According to DFT-r2SCAN, Ga2CuRh (111) in Cmme, no. 67 has a work function of 4.48 eV. According to RPBE, CoLaGe3 (100) in I4mm, no. 107 has a barrier to splitting gaseous H2 in RPBE of 0.21 eV, a barrier to splitting adsorbed H2 in RPBE of 0.05 eV, an adsorption energy of whole H2 in RPBE of -0.32 eV and an energy of H2's fragments side by side in RPBE of -0.35 eV. According to DFT-r2SCAN, Cu3Mn in Pm-3m, no. 221 has an energy of formation of 0.01 eV/atom. At the DFT-HSE06 level, BiGa2AlB4O12 in C2, no. 5 shows a calculated least direct gap of 5.56 eV and a calculated band gap with spin-orbit coupling of 4.38 eV. At the VASP (PBEsol, Makov-Payne) level, three-coordinate oxygen vacancy neighboring niobium and silicon in HfO2 at a relative chemical potential Δμ(O) of −3.4 eV shows a relaxation energy of the first electron of 0.860 eV, an optical depth of the first electron of 2.53 eV, a correlation energy U of 0.462 eV and a binding energy of 0.389 eV. According to DFT-r2SCAN, L12 Al3Zr in Pm-3m, no. 221 has an energy of formation of -0.50 eV/atom. Measurements on Al3Zr (D023 tetragonal (tI16), I4/mmm) find a formation enthalpy of -206.4 kJ/mol (298 K, solution calorimetry in liquid Al). At the DFT-PBEsol level, CaSr2TeO6 in R-3, no. 148 shows a density of 5.27 g/cm³. At the DFT-r2SCAN level, CoFeCeGe2 in I-4m2, no. 119 shows a largest atomic moment of 2.48 μB, a magnetisation of 0.00 T, a size of the spin polarisation at Fermi level of 0.0 % and a lead of parallel spins over the best other order of -5 meV per magnetic atom. According to DFT-r2SCAN, NaCl-type SrS has a shear modulus of 35 GPa and a Young's modulus of 86 GPa. At the DFT code (PBEsol) level, MgO: MgO with 1 B and 2 H added, and 1 Mg removed, in charge state +1, structure 1dfc62 shows an energy from the start of -1.63 eV. According to r2SCAN, of the electrons alone, at long wavelengths, CuYCaBr6 in C2, no. 5 has a refractive index of 1.855 and a birefringence of 0.185. According to DFT-r2SCAN, Al4NiCaSi2 in P-3m1, no. 164 has a net moment of 0.00 μB/atom.